Simulation summary

DFT-PBE predicts that W2MoSi6 in Fmmm has a formation energy of -0.39 eV per atom. DFT-PBE predicts that La2Pd3IrPb4 in P4mm has a formation energy of -0.43 eV per atom. DFT-PBEsol gives CdSn2GeO4 in Cm (remark: doubtful: it includes the strain energy of another functional's geometry) a formation energy of -1.05 eV per atom. PBE+U predicts that Ca2FeTl2O6 in Cmce has a formation energy of -1.96 eV per atom. MS2 predicts that Pd2GeSi in P4mm has a formation energy of -0.44 eV per atom. DFT-PBE gives Cd6S5Se in P-3m1 (remark: doubtful: it includes the strain energy of another functional's geometry) a formation energy of -0.50 eV per atom. DFT-PBEsol gives Lu2RuCoC2 in Pmmm (remark: doubtful) a formation energy of -0.34 eV per atom. MACE-MPA-0 (machine-learned potential) predicts that Fe2Co3Ni3 in P4mm has a formation energy of -0.03 eV per atom. DFT (LDA) predicts that WTaCSi in R3m has a formation energy of -0.18 eV per atom. DFT-PBE gives Hf2GeSn in P3m1 a formation energy of 0.29 eV per atom. rSCAN gives BaSrHf2O6 in Fm-3m (remark: doubtful: it includes the strain energy of another functional's geometry) a formation energy of -3.73 eV per atom. DFT (LDA) predicts that rhombohedral GeSe in R3m has a formation energy of -0.25 eV per atom. Measurements on GeSe (Pnma) find a formation enthalpy of -50.3 kJ/mol (298.15 K). PET-OMAD-S (machine-learned potential) gives In4Ga3P5As2 in R3m a formation energy of -0.25 eV per atom. DFT-PBEsol predicts that Ag2In2SeS3 in C2 has a formation energy of -0.42 eV per atom. DFT-PBE gives GeSi2 in P3m1 a formation energy of 0.03 eV per atom. DFT (LDA) gives CsRbSnCl6 in F-43m a formation energy of -1.73 eV per atom. PBE+U predicts that CsFeV2O7 in P2/c has a formation energy of -2.21 eV per atom. DFT (LDA) gives anatase-type ZrO2 in I41/amd (remark: doubtful: it includes the strain energy of another functional's geometry) a formation energy of -3.76 eV per atom. When ZrO2 (phase not stated) is measured, the formation enthalpy is -1090 kJ/mol, or -3.77 eV/atom. vdW-DF-C09 predicts that MgHg3S4 in Pm (remark: doubtful: it includes the strain energy of another functional's geometry) has a formation energy of -0.75 eV per atom. MACE-MPA-0 (machine-learned potential) gives Zn6B2C3O3 in Pmm2 a formation energy of -0.11 eV per atom. DFT (LDA) gives In3ScO6 in R-3 (R-3 site ordering, fraction of unlike pairs = 12%) (remark: doubtful: it includes the strain energy of another functional's geometry) a formation energy of -2.42 eV per atom. PBE+U predicts that Li3CrB2O6 in P2_1/c has a formation energy of -2.63 eV per atom. rev-vdW-DF2 gives SnReTe4 in P3m1 a formation energy of 0.16 eV per atom. DFT-PBEsol predicts that Ta2O5 in Cmmm (remark: doubtful: it includes the strain energy of another functional's geometry) has a formation energy of -2.84 eV per atom. In the lab, Ta2O5 (β) shows a formation enthalpy of -3.029 eV/atom (powder, 298.15 K, combustion bomb calorimetry). DFT-PBEsol predicts that Fe2Co3Pt3 in R-3m has a formation energy of 0.00 eV per atom. PET-OMAD-S (machine-learned potential) gives Pb2CGe in R3m a formation energy of 1.03 eV per atom. DFT (r2SCAN) predicts that Sc2O3 in P4_2/mcm has a formation energy of -3.43 eV per atom. When Sc2O3 (C-type (bcc), Ia-3) is measured, the formation enthalpy is -1909 kJ/mol, or -3.957 eV/atom (298.15 K). TPSS gives SnPtSe4 in P3m1 (remark: doubtful: it includes the strain energy of another functional's geometry) a formation energy of -0.36 eV per atom. DFT-PBE predicts that MnFe2Ni9 in Cmmm has a formation energy of -0.10 eV per atom. LAK predicts that Hf3ZrSe8 in P-4m2 (remark: doubtful: it includes the strain energy of another functional's geometry) has a formation energy of -1.09 eV per atom. DFT-PBE gives rutile GeO2 (remark: doubtful: it includes the strain energy of another functional's geometry) a formation energy of -1.61 eV per atom. Measurements on GeO2 (P42/mnm) find a formation enthalpy of -580.1 kJ/mol (298.15 K). MACE-MPA-0 (machine-learned potential) predicts that V2NbCN2 in Pm has a formation energy of -0.59 eV per atom.